First-principles data

1. CuSr₂F₆ [Cmce], uniaxial strain ε = -0.5% along [100]: GGA-PBEsol average volume per atom 14.8 Å3/atom [expt.: unstrained CuSr2F6 (Cmce): volume 14.88 Å³/atom (diffraction)]
2. MoPt2Se3Te3 [P3m1]: rev-vdW-DF2 average volume per atom 23.2 Å3/atom
3. 2H-AlN, strained +2.25% in shear between [112̄0] and [11̄00]: WC electron band mass 0.30 m_0
4. AlAgBaF₆ [P312], at 1.5 gigapascals: AM05 theoretical direct gap Eg,dir 3.229 eV